Computed values

When CuSr2 [Pnnm, #58] is calculated with HSE06, the computed band gap is 0.00 eV.
When SiTeS [Ima2, #46] is calculated with r2SCAN+D4, the computed band gap is 1.34 eV.
When WTa2N3 [P-62c, #190] is calculated with HSE03+SOC, the computed band gap is 0.00 eV.
We ran DD-r2SCANH on VYO4 [I41/amd, #141] (under 1.5 GPa pressure) and found that its computed band gap is 5.34 eV. Experimentally, VYO4 (zircon, I41/amd) at ambient pressure has a band gap of 3.8 eV (single crystal, optical absorption and reflectance).
When HgMg3S4 [Cmmm, #65] (strained +5.4% in shear between [100] and [010]) is calculated with HSE06, the computed band gap is 1.10 eV.
When Y2TeSe [R3m, #160] is calculated with HSE12s, the computed band gap is 0.00 eV.
We ran r2SCAN-L on Cu2PtNiSr4P4 [Imm2, #44] and found that its computed band gap is 0.00 eV.
When InBa2O3Br [P4/nmm, #129] (+2% (001) biaxial strain, out-of-plane dimension fixed) is calculated with r2SCAN, the computed band gap is 2.41 eV.
We ran PBEsol on ZnCdK2F6 [Fm-3m, #225] and found that its computed band gap is 3.20 eV.
We ran PBEsol on CaSe [F-43m] and found that its computed band gap is 3.12 eV. Experimentally, CaSe (NaCl type, Fm-3m) has a band gap of 3.85 eV (single crystal, 2 K, indirect, X conduction band to Gamma valence band).
We ran HSE06 on ZnHg2SnTe4 [Pmm2, #25] and found that its computed band gap is 0.39 eV.
When Mg3ZnS3Se [R3m, #160] is calculated with r2SCAN, the computed band gap is 2.81 eV.